Computed values

We ran PET-OMAD-S (machine-learned potential) on Ta3NbCN3 (Cm) (at 3 GPa) and found that its volume is 13.0 Å³ per atom. When Hg6S5Te (P3m1) is calculated with Stillinger-Weber (force field), the volume is 26.3 Å³ per atom. When MoWGeSi3 (Amm2) (+1% uniaxial strain parallel to [100]) is calculated with MACE-MPA-0 (machine-learned potential), the volume is 14.0 Å³ per atom. We ran PET-OMat-S (machine-learned potential) on the lead hafnium niobium oxide Pb3HfNb2O9 (P4/mmm) (at 10 gigapascals) and found that its volume is 13.3 Å³ per atom. When Nb2MoO6 (P42/mnm) is calculated with PET-OMat-S (machine-learned potential) (remark: doubtful: it relaxed to a cell whose proportions differ from the given one's by over 8%), the volume is 12.5 Å³ per atom. When Ba2ScNbO6 (P4/mmm) (-0.5% uniaxial strain along [110]) is calculated with GGA-PBE, the volume is 14.3 Å³ per atom. We ran Stillinger-Weber (force field) on Zn4Te2SSe (P1) and found that its volume is 24.9 Å³ per atom. When TiSi2O6 (C2) is calculated with PET-MAD-S 1.6 (machine-learned potential), the volume is 14.4 Å³ per atom. When anatase (titanium dioxide) (at 9 gigapascals) is calculated with WC, the volume is 10.8 Å³ per atom. When TiO2 (I41/amd) at ambient pressure is measured, the volume is 12.01 Å³/atom (diffraction). When intermetallic CoAg3 (P-6m2) (+1% equibiaxial strain in (0001)) is calculated with MACE-MPA-0 (machine-learned potential), the volume is 16.6 Å³ per atom. We ran rev-vdW-DF2 on the manganese cobalt nickel germanide Mn2CoNiGe2 (P-6m2) (-1% equibiaxial strain in (0001)) and found that its volume is 12.1 Å³ per atom. When MnPr2Ge2O8 (Imm2) is calculated with PBE+U, the volume is 13.5 Å³ per atom. When CrVO4-type PVO4 (-1.2% uniaxial strain parallel to [100]) is calculated with GGA-PBE (remark: not the ground state), the volume is 11.1 Å³ per atom. In experiments on unstrained PVO4 (Cmcm), the volume is 10.65 Å³/atom (diffraction). When intermetallic BaCd (Pm-3m) is calculated with CHGNet 0.3.0 (machine-learned potential), the volume is 39.7 Å³ per atom. We ran r²SCAN on PtPd3Ge2Si2 (Pm) and found that its volume is 15.6 Å³ per atom. We ran EAM (force field) on Ta3Ni4 (R-3) and found that its volume is 13.3 Å³ per atom. We ran CHGNet 0.3.0 (machine-learned potential) on SnGeO4 (Cmmm) (+3% equibiaxial strain in (010)) and found that its volume is 11.7 Å³ per atom. When 10H-zinc sulfide (P63mc) is calculated with GGA-PBEsol, the volume is 19.2 Å³ per atom. Experimentally, it has a volume of 19.76 Å³/atom (10-layer polytype, diffraction). We ran r2SCAN+D3(BJ) on vacancy-ordered double perovskite cesium hexachlorostannate and found that its volume is 30.5 Å³ per atom. In experiments on it, the volume is 30.77 Å³/atom (diffraction). When Mg3Ti2O7 (Cmc21) (+1.2% biaxial strain in the (001) plane) is calculated with rigid-ion Morse (force field), the volume is 10.4 Å³ per atom. We ran PET-OMat-S (machine-learned potential) on WCrO6 (P4/mmm) and found that its volume is 13.8 Å³ per atom. We ran GGA-PBE on Cr2MoCN2 (Amm2) and found that its volume is 8.9 Å³ per atom. When intermetallic CoCu2Al (R-3m) is calculated with PET-OMat-S (machine-learned potential), the volume is 12.4 Å³ per atom. We ran PET-OMAD-S (machine-learned potential) on gamma-CuTi and found that its volume is 13.8 Å³ per atom. Experiment gives CuTi (P4/nmm) a volume of 14.22 Å³/atom (diffraction).